* KLuS2 [R-3m]: r2SCAN+rVV10 cell volume per atom 24.3 Å3/atom; vs experiment: volume = 24.61 Å³/atom (301 K, diffraction)
* Rb6Ba3P4S16 [P-42m]: r2SCAN+rVV10 density 3.12 g/cm3, energy relative to competing phases 59 meV per atom, E_coh 3.89 eV/atom
* MgO: MgO with 2 B, 1 C and 2 O added, and 2 Mg removed, structure 4a9028: our DFT code (PBEsol) energy referenced to the starting point -9.81 eV
* Ti6VS8 [Pmma]: a learned potential, on a structure that the potential relaxed and DFT didn't volume of the MLFF-optimized structure without DFT optimization 15.54 Å3/atom, E_f (MLIP energy and geometry, not DFT-relaxed) -1.505 eV/atom, ΔE_MLIP vs. competing phases (MLIP-relaxed, not DFT-relaxed) 34 meV per atom
* TlOBr [Pmmn]: HSE06+D3 ΔE_f -0.61 eV/atom
* Cs2ZnCl4 [P21/m]: r2SCAN+rVV10 cell volume per atom 32.2 Å3/atom
* ATO-type SiO2 at 390 K and 4 bar, Xe alone: VASP (PBE-TS) barrier to diffusion through the crystal 0.661 RT, log10 of the Henry adsorption constant in mmol/(g bar) 0.945
* CaCoAlO4 [P21/m]: DFT-r2SCAN ΔE_f -2.63 eV/atom
* ZrO2: monoclinic ZrO2 with 1 Nb added, and 1 O and 1 Zr removed, in charge state +1, structure 3b37d9: our DFT code (PBEsol) energy referenced to the starting point -0.54 eV
* Ba2Rh3In [P63/mmc]: DFT-r2SCAN density 8.76 g/cm3, energy relative to competing phases 65 meV per atom, E_coh 4.07 eV/atom, DOS at the Fermi level 0.56 per eV per atom
* TiN/HfO2(2.3 nm)/SiO2(0.5 nm) MOS structure whose oxygen plane contains 3 C: DFT-PBE ideal work of adhesion 8.66 J/m²
* HO–Si(NH)–S–Si–SH dimers at +2% strain: Quantum ESPRESSO (PBE, equivalent core) N 1s core-level shift -1.48 eV, right-atom Si 2p core level shift 0.93 eV
* MgRhF6 [R-3]: DFT-r2SCAN (remark: the magnetic order is undecided) magnetic moment per atom 0.12 μ_B/atom
* NdCuO2 [P63/mmc]: DFT-r2SCAN density 5.78 g/cm3, energy relative to competing phases 36 meV per atom
* ThNF [R-3m]: DFT-r2SCAN shear modulus G 67 GPa, elastic modulus (E) 174 GPa
* LaPt3 [Pm-3m]: DFT-r2SCAN density 16.07 g/cm3, energy relative to competing phases 141 meV per atom, E_coh 6.13 eV/atom, DOS at the Fermi level 0.58 per eV per atom
* Na2Si3O7 [C2/c], neutral Si vacancy: DFT-r2SCAN change in net magnetic moment per vacancy 0.00 μB
* crystal of GaP with zinc doping of 10^17.6 per cm³, thermally annealed at 500 °C following 1000 °C growth at anion share 0.4 under hydrogen at 10^−2 bar: HSE (33% exact exchange) defect energies in mass action base-10 logarithm of the hole concentration per cm³ 17.52, dopant chemical potential relative to saturation -0.916 eV
* crystal of GaAs with beryllium doping of 10^19.08 per cm³, thermally annealed at 475 °C following 800 °C growth at anion share 0.37 under hydrogen at 10^−1 bar: HSE (33% exact exchange) defect energies in mass action base-10 logarithm of the hole concentration per cm³ 19.08, compensating charge density (log10 of the value in cm⁻³) 14.3
* CdTe:Li ([Li] = 10^20.5 cm⁻³, growth temperature 1000 °C, anion share 1): HSE (33% exact exchange) with PBEsol spin-orbit shift E_A − E_V 0.0498 eV
* MgAlF5 [C2/c]: a learned potential, on slabs that it relaxed and DFT didn't average surface energy of the equilibrium crystal shape from slabs relaxed with a machine-learned potential rather than DFT 0.75 J/m², percentage area of the dominant form in the equilibrium habit, from slabs optimised with a machine-learned interatomic potential and not DFT 21 %, equilibrium crystal shape (ECS) flatness (slabs relaxed by ML potential, not DFT) 1.07, equilibrium crystal shape (ECS) elongation from MLFF-relaxed slabs without DFT relaxation 1.56, sphericity Ψ of the Wulff construction from slabs optimized with a machine-learned interatomic potential and not with DFT 0.90
* TiAuSn [F-43m]: DFT-HSE06 calculated bandgap energy 0.00 eV
* Sn2OS [P4/nmm]: HSE06+D3 calculated bandgap energy 1.62 eV
* Tl2SnO3 [Cmcm]: DFT-r2SCAN ΔE_f -1.18 eV/atom
* MgIr5In2B2 [P4/mbm]: DFT-r2SCAN cell volume per atom 13.8 Å3/atom
* MoSe2: monolayer MoSe2 with 1 Mo, 1 Ti and 1 H added, structure 0a7576: our DFT code (PBEsol) energy referenced to the starting point 2.06 eV
* VNi6Al [Fm-3m]: DFT-r2SCAN magnetic moment per atom 0.02 μ_B/atom
* Sr6Ni4Ga2O17 [P-6]: r2SCAN+U density 5.24 g/cm3, energy relative to competing phases 35 meV per atom
* Si: silicon with 1 B and 1 H added, and 3 Si removed, structure 939a76: DFT-r2SCAN energy referenced to the starting point -1.96 eV
* BaAgScTe3 [Cmcm]: DFT-HSE06 calculated bandgap energy 1.04 eV
* AcMgSi [P4/nmm], (103) surface: DFT-r2SCAN surface energy σ 0.87 J/m²
* SrCa4O5 [R-3m], permittivity: HSE06: an optimally tuned hybrid (PBE-based, from HSE06's permittivity, with a spin-orbit correction) excess of the minimum direct energy gap over E_g as predicted by the optimally tuned hybrid 0.36 eV